DFT results

HSE06 hybrid DFT predicts that BeGeAsP (I2_12_12_1) has an average volume per atom of 18.5 Å³/atom.
r2SCAN meta-GGA gives intermetallic MnRhAl2 (I4/mmm) an average volume per atom of 13.7 Å³/atom.
r2SCAN meta-GGA predicts that chalcopyrite MgSiAs2 has an average volume per atom of 23.3 Å³/atom.
r2SCAN+rVV10 gives SnHPO4 (P2_1/c) an average volume per atom of 12.6 Å³/atom. Measurements on SnHPO4 (P21/c) find a volume of 12.88 Å³/atom (diffraction).